First-principles data

compound	space group	method	heat of formation [eV atom⁻¹]	lab value
YPdPb	P-62m	GGA-PBE	-0.73	-
C16 Zr2Ni	I4/mcm	r²SCAN	-0.30	formation enthalpy = -93.61 kJ/mol, or -0.3234 eV/atom (298 K, direct synthesis calorimetry)
Sc3SnN	Pm-3m	r²SCAN	-1.29	-
Y2Mg7S10	Cm	HSE	-1.76	-
ZnBeS2	Pna21	GGA-PBE	-0.93	-
Cu2MnTe2	P-3m1	r2SCAN+rVV10	-0.23	-
YNb4C5	R-3m	r²SCAN	-0.60	-
TcO(SeO3)·H2O	P21	r²SCAN	-1.08	-
PtTeCl	P21/c	r2SCAN+D4	-0.34	-
Nd2MoO4(SeO3)2	P-1	r²SCAN	-2.28	-
cobalt oxyhydroxide	P63mc	r2SCAN+rVV10	-1.29	-
Na4FeO2F3	R-3m	r2SCAN+U	-2.48	-